DFT results

## altaite (lead(II) telluride)
DFT-PBEsol results
mean atomic volume: 33.4 A^3/atom
expt.: volume = 29.18 Å³/atom (diffraction)

## NbCo in Pmma
r2SCAN+rVV10 results
mean atomic volume: 13.8 A^3/atom

## Ba4Mg4Al3Ga in I4mm
PET-OMAD-S (machine-learned potential) results
mean atomic volume: 30.8 A^3/atom

## half-Heusler TaIrGe
DFT-PBEsol results
mean atomic volume: 17.7 A^3/atom

## cadmium(II) iodide in P-3m1
HSE06+D3 results
mean atomic volume: 37.2 A^3/atom
expt.: volume = 35.47 Å³/atom (diffraction)

## Sc2Hf3ZrZn6 in I4mm
PET-MAD-S 1.6 (machine-learned potential) results
mean atomic volume: 18.0 A^3/atom

## PtAu in P4/mmm
DFT (r2SCAN) results
mean atomic volume: 16.4 A^3/atom

## CoAu5 in P4/mmm
SevenNet-l3i5 (machine-learned potential) results
mean atomic volume: 16.8 A^3/atom